Ge₂BiSbTe₅ (R3m)
functional: rev-vdW-DF2
lattice parameter a: 4.262 angstrom
unit-cell edge length c: 53.66 angstrom
density ρ: 6.574 g/cm³
mean NN distance: 2.975 angstrom

Cd₂Sb₂O₇ (Fd3̄m)
functional: PBE
effective mass of electrons: 0.19 m₀

SnSi4Ge5 (I-4)
functional: PET-OMat-S (machine-learned potential)
volume: 23.3 Å³/atom

Ca₃AsPO₈ (R3m), uniaxially strained by +3% along [112̄0]
functional: PBEsol
effective mass of electrons: 0.51 m₀

WCu (P4/nmm)
functional: r2SCAN
electronic density of states near the Fermi level (within about 0.2 eV): 0.494 states/eV per atom
average Fermi velocity: 4.500 10⁵ m/s

Hf₃Zr₂S₁₀ (C2/m), uniaxially strained by +1% along [010]
functional: PBE+D3(BJ)
volume: 21.8 Å³/atom

InSb₅Al₂N₈ (I4̄m2), in the unit cell of InGa₅Al₂N₈
functional: PBEsol
mean NN distance: 1.879 angstrom
⟨d⟩ from the Sb site to its 4 NNs: 2.107 angstrom

AlGa3P4 (P-43m), -1.2% biaxial strain in the (001) plane
functional: PBEsol
volume: 19.9 Å³/atom

LaNbO₄ (P4̄m2), in the unit cell of LuNbO₄
functional: PBE
theoretical smallest valence-to-conduction band gap at the same k-point: 1.108 eV
observed: LaNbO4 (C2/c): optical gap = 4.35 eV (from a fit that allows for excitons, at an unstated temperature, by diffuse reflectance, on a powder)

CoZn2Te3 (Imm2)
functional: MACE-MPA-0 (machine-learned potential)
frequency of the lowest Γ-point optical mode (negative values denote imaginary frequencies): 51.97 cm⁻¹

RuNiGaAl (P4mm), (001) biaxial strain, ε = -1%
functional: PET-OMAD-S (machine-learned potential)
volume: 12.4 Å³/atom

NaBr2F (P4/mmm)
functional: PBEsol
formation energy per atom: -1.31 eV per atom

Al₂S₃ (Cc), (001) biaxial strain, ε = -4.5%
functional: PBE0@PBE
theoretical smallest valence-to-conduction band gap at the same k-point: 4.576 eV
observed: unstrained Al2S3 (α, P61): band gap = 4.1 eV (300 K)

PbGeSi14 (P-42m)
functional: GFN1-xTB (tight binding)
remark: without LO-TO splitting
ω_max(Γ): 440 cm⁻¹

Pd₂In₃ (P3̄m1)
functional: PBEsol
electronic density of states near the Fermi level (within about 0.2 eV): 0.286 states/eV per atom
free-carrier plasma energy averaged over all directions: 5.667 eV
in-plane Drude plasma frequency: 6.062 eV
Drude plasma energy ħω_p along the c axis: 4.778 eV
direction-averaged ρλ: 14.57 10⁻¹⁶ Ω m²
(ρλ)_ab: 13.04 10⁻¹⁶ Ω m²

Sr₂TiNbO₆ (P4/mmm), (001) biaxial strain, ε = -3%
functional: PBE
lattice parameter a: 3.884 angstrom
unit-cell edge length c: 8.158 angstrom
density ρ: 5.558 g/cm³
mean NN distance: 2.115 angstrom
smallest first-neighbour distance of strontium: 2.720 angstrom
maximum distance from Sr to its first-shell neighbors: 2.915 angstrom